According to r2SCAN meta-GGA, ZrTaTi2Ge2Si6 [C2] has a N(E) within ~0.4 eV of EF of 0.262 states/eV per atom.

At the SevenNet-l3i5 (machine-learned potential) level, ZrSiC2 [P63mc] shows a compression modulus of 143 GPa.

At the PBE+D3(BJ) level, AlCl3 [C2/m, monoclinic] (+2.4% (001) biaxial strain) shows a softest optical mode frequency at q = 0 (negative if unstable) of 107.0 1/cm, a mean clamped-ion dielectric constant of 3.037 and an isotropically averaged refractive index n(λ → ∞) of 1.743. Experiment gives unstrained AlCl3 (C2/m) a refractive index of 1.56 (at 589 nm).

At the DFT (PBEsol) level, Ni2GaAs [Pmc2_1, orthorhombic] shows a longest Ga–neighbour distance in the first coordination sphere of 2.516 Å.

According to PET-OMAD-S (machine-learned potential), GeWO5 [Amm2, orthorhombic] has a cell volume per atom of 12.4 Å³/atom.

At the DFT (PBE) level, LaScO3 [P3m1, trigonal] (pressurized to 12 GPa) shows a cell volume per atom of 13.0 Å³/atom. In the lab, LaScO3 (Pnma) at ambient pressure shows a volume of 13.31 Å³/atom (diffraction).

According to PET-OMat-S+D3(BJ) (machine-learned potential), InBN2 [P-4m2, tetragonal] has a softest optical mode frequency at q = 0 (negative if unstable) of 242.8 1/cm.

At the r2SCAN meta-GGA level, PbZnSeTe [Fmmm] shows a N(E) within ~0.2 eV of EF of 0.296 states/eV per atom.

According to vdW-DF-cx, V2W3N5 [P-6m2] (+2.4% uniaxial strain along [0001], other dimensions held) has a N(E) within ~0.2 eV of EF of 0.373 states/eV per atom.

According to PET-MAD-S 1.6 (machine-learned potential), CuGe4Se2Te3 [Cm, monoclinic] has a formation energy of -0.06 eV per atom.

According to PET-MAD-S 1.6 (machine-learned potential), willemite-II Si3N4 has a ΔE relative to P63/m of 93.16 meV atom⁻¹.

At the DFT-LDA level, Co [Fm-3m, cubic] shows a N(E) within ~0.2 eV of EF of 1.289 states/eV per atom, a ⟨vF⟩ of 3.411 10⁵ m/s, a spin polarization near the Fermi level of -48.78 %, a Voigt–Reuss–Hill shear modulus of 134.3 GPa, an aggregate Young's modulus Y (VRH) of 348.4 GPa and an elastic stiffness constant C11 of 393.9 GPa. When Co (Fm-3m) is measured, the Young's modulus is 199.7 GPa (β (fcc), 298 K) and the C11 is 225 GPa (298 K). When Co (P63/mmc) is measured, the shear modulus is 75 GPa.

At the AM05 level, ZrGeSi2O8 [C2/m, monoclinic] shows a theoretical minimum direct energy gap of 2.953 eV.

At the DFT (PBE) level, KCrAs2O7 [C2] (-4.5% biaxial strain in the (001) plane) (remark: doubtful: the cells may differ in a second way, such as a distortion that only some of them made, so their differences needn't come from the stated change) shows an electron effective mass of 0.72 m₀.

According to WC, HgAsSe2 [R-3m, rhombohedral] has a cell volume per atom of 22.9 Å³/atom.

At the PET-OMat-S (machine-learned potential) level, Pb2HgSeTe2 [P-3m1] shows a formation energy of -0.30 eV per atom.